First-principles data

Compound & Space group & System & Functional & Result & experimental value \\
\hline
Ga2AlPAs2 & Imm2, #44 & biaxial ε∥ = +1%, (001) plane & PBE & a-axis lattice constant 4.045 Å; b-axis length 12.13 Å; unit-cell edge length c 5.607 Å; D_calc 4.190 g cm⁻³; average nearest-neighbor distance ⟨dNN⟩ 2.432 Å; min. P–1NN distance 2.403 Å & - \\
MoP & P6_3/mmc, #194 & ε_[1-100] = -3%, uniaxial & PBE & calculated band gap Eg 0.00 eV & unstrained MoP (P-6m2): band gap = 0 eV (a metal, no gap) \\